First-principles data

NiRh2Ta (Amm2, orthorhombic) | PET-OMat-S (machine-learned potential) | volume per atom: 14.0 Å^3/atom
orthorhombic Cu2GeSe3 (Imm2) | PET-OMAD-S (machine-learned potential) | volume per atom: 21.1 Å^3/atom [measured: Cu2GeSe3 (Cc): volume = 21.48 Å³/atom (293 K, diffraction)]
Ag2AuS2 (I4/mmm, tetragonal) | PET-OMat-S (machine-learned potential) | volume per atom: 21.6 Å^3/atom
PtNb4 (R-3m, rhombohedral) | r2SCAN | volume per atom: 17.3 Å^3/atom